First-principles data

NaLaHf₂S₆ (#12) | r2SCAN | calculated density: 4.50 g/cm^3 | energy above the lowest-energy combination of other phases: 67 meV/atom | energy of cohesion: 5.45 eV/atom
CuGa2Al2Sb3Te2 (I-4m2) | r2SCAN | net magnetization: 0.0 μB per atom
K₄Nb₆O₁₃ (#139) | r2SCAN | heat of formation: -2.6 eV/atom
BaNb₂O₄ (#60) | r2SCAN | calculated energy gap: 0.9 eV
manganese dioxide (MnO₂) (#60) | r2SCAN+U | net magnetization: 0.0 μB per atom
bismuth(III) sulfide (Bi₂S₃) (#166) | HSE06+D3 | calculated energy gap: 1.1 eV; vs lab value: Bi2S3 (orthorhombic, Pnma): band gap = 1.3 eV
Ti₆ZnAl (#187) | r2SCAN (remark: the magnetic order is undecided) | net magnetization: 0.0 μB per atom
SrSi4O9 (Ima2) | HSE06 | calculated lowest direct bandgap: 6.48 eV
K3BiO (P21/m) | HSE06 | calculated lowest direct bandgap: 1.28 eV
Pb3Hf2O10 (Pbcn) | r2SCAN | elastic shear modulus: 62 GPa | Young's modulus E: 163 GPa
Co5Al3 (P4/mmm), interstitial H | r2SCAN | change in total magnetization of the cell upon insertion of one H atom: -1.13 Bohr magnetons | total moment difference M_tot(host) − M_tot(host + one H atom): 1.13 Bohr magnetons
CaBi6O4(PO4)4 (P-1), (001) surface, against: InP | band alignment (HSE06, as a correction to r2SCAN) (remark: about 0.7 eV more on a face of like energy) | barrier height min(Φe, Φh) from InP at the HSE06 level: 1.01 eV